Computed values

1. ZrSn₂S₆ (C2/m), freestanding sheet, 2L: PBE+D3(BJ) ionization potential 6.57 eV
2. MgIn3 (I4/mmm), (100) surface, 4.6 Å film: r²SCAN density of states within about 0.2 eV of the Fermi level 0.610 states/eV per atom
3. SnCuO₂ (P4mm), freestanding sheet, 2L: r2SCAN+D3(BJ) (remark: doubtful) density of states within about 0.2 eV of the Fermi level 0.219 states/eV per atom
4. zinc-blende AlP, (110) slab, 5.8 Å slab: PBE0@PBE electron affinity 4.70 eV
5. Mg₃P₂ (P3̄m1): HSE06@PBE theoretical widest gap near the Fermi level 1.917 eV, theoretical gap between filled and empty levels 1.917 eV [measured: Mg3P2 (Ia-3): band gap 1.6 eV (approximate value)]
6. CsKTeCl₆ (F4̄3m), neutral vacant Cl site (Va_{Cl}), 36-atom supercell, referenced to the pure elements: LDA (remark: doubtful: it includes the strain energy of another functional's geometry) formation energy 1.99 eV
7. CaZn₂As₂ (P3̄m1), (101̄1) slab, 12.9 Å slab: revPBE ionization potential 4.54 eV
8. GeBi₂Te₄ (R3̄m): LDA formation energy -0.19 eV/atom [measured: formation enthalpy -149.8 kJ/mol (powder, 298 K, EMF of concentration cells)]
9. As₂S₃ (C2/m), Si-on-As substitution (Si_{As}) (6-fold site), on 1 of 12 sublattice sites: LDA (remark: doubtful: it includes the strain energy of another functional's geometry) substitution energy -0.79 eV
10. Pb₂SnS₂Se (Cm), (010) slab, 6.4 Å slab: r²SCAN ionization potential 4.59 eV
11. CuZnS4 (P21/c): GGA-PBE theoretical band gap 0.00 eV
12. rutile-type VF₂, C-on-F substitution (C_{F}), +0.5% biaxial strain in the (001) plane, 1/16 doping: PW91 (remark: doubtful: it includes the strain energy of another functional's geometry) substitution energy 5.18 eV
13. MgZnSnGeO₆ (R3): GGA-PBEsol elastic constant C44 44.05 GPa, highest zone-centre vibration of the computed cell 641.3 cm⁻¹, energy of mixing from MgZnSn2O6 and MgZnGe2O6 in the R3 structure 7.739 meV/atom, Poisson's ratio (Hill average) 0.318, longitudinal speed of sound in a polycrystal 6.414 km/s, transverse speed of sound in a polycrystal 3.317 km/s
14. L11 NiCu, (101̄0) slab, 5.7 Å slab: GGA-PBEsol (remark: doubtful) spin polarisation near the Fermi level -59.51 %
15. K₃BrI₂ (P3̄m1), (101̄0) slab, 12.9 Å slab: GGA-PBE surface energy 0.26 J/m2
16. ordered Ga₀.₅Al₀.₅N (P3m1), (112̄0) slab, 4.7 Å slab: GGA-PBEsol electron affinity 3.90 eV
17. Cu2InGaSe4 (I-4): LDA theoretical gap between filled and empty levels 0.000 eV
18. ordered K₀.₄Na₀.₆Cl (I4/mmm), (100) slab, 8.4 Å slab: GGA-PBEsol mean distance to the nearest neighbour 2.812 Å, distance between the film's outermost nuclei 6.577 Å, shortest distance between two atoms 2.705 Å
19. Ba₂OI₂ (Ibam), P-on-O substitution (P_{O}), on 1 of 10 sublattice sites: SevenNet-0 (machine-learned potential) substitution energy 5.02 eV
20. anti-CdI2-type Ti₂O, (101̄0) slab, 10.3 Å slab: GGA-PBE surface energy 2.61 J/m2
21. A-type Lu2O3 (P-3m1), (0001) surface, 5.7 Å film: PBE+D3(BJ) ionization potential 6.48 eV
22. W₂Ti₂S₅Te₃ (Cm): PBE+D3(BJ) volume 20.1 Å³/atom
23. PtNiSi₂ (P4mm), (110) slab, 4.6 Å slab: GGA-PBEsol mean distance to the nearest neighbour 2.336 Å, distance between the film's outermost nuclei 2.591 Å, shortest distance between two atoms 2.273 Å
24. Zr2TiSnO8 (I-4m2): GGA-PBE volume 13.1 Å³/atom
25. Ta₃MoCo₂ (Fmm2): GGA-PBEsol formation energy -0.22 eV/atom
26. HfTaN2 (P-6m2), (11-20) surface, 6.0 Å film: r²SCAN work function 4.16 eV
27. ordered Cs₀.₂₅K₀.₇₅Cl (R3̄m): GGA-PBE lattice constant a 4.609 Å, lattice constant c 45.50 Å, density 2.333 g/cm³, mean distance to the nearest neighbour 3.239 Å, shortest distance between two atoms 3.209 Å
28. Ge₇C (P3m1): GGA-PBEsol lattice constant a 3.823 Å, lattice constant c 12.72 Å
29. simple cubic Ge (Pm3̄m), (111) slab, 7.7 Å slab: GGA-PBEsol surface energy 0.81 J/m2 [measured: Ge (Fd-3m): surface energy 1.06 J/m² ((111) face, near liquid nitrogen temperature)]
30. ordered Hf₀.₅Zr₀.₅O₂ (I4₁/a), (110) slab, 7.1 Å slab: GGA-PBEsol surface energy 1.15 J/m2
31. CoNi3Si8 (Pmmm), neutral Co-on-Si antisite (next to 4 Ni), 24-atom cell, from the pure elements: SCAN (remark: doubtful: it includes the strain energy of another functional's geometry) formation energy 0.80 eV
32. Sc₂Co (I4/mcm), (101) slab, 6.3 Å slab: r²SCAN (remark: doubtful: it includes the strain energy of another functional's geometry) surface energy 1.43 J/m2